## wolframite nickel tungstate, +3% (100) biaxial strain
HSE06 results
remark: not the ground state
volume: 11.0 Å³ per atom
experiment: unstrained NiWO4 (P2/c): volume 10.65 Å³/atom (diffraction)

## Sc$_3$In$_2$Ga (P4/mmm)
PBEsol results
volume: 20.4 Å³ per atom

## ZrMoSe$_4$ (P$\bar{6}$m2)
LDA results
volume: 21.3 Å³ per atom

## YAuS$_2$ (R$\bar{3}$m)
r2SCAN results
volume: 26.7 Å³ per atom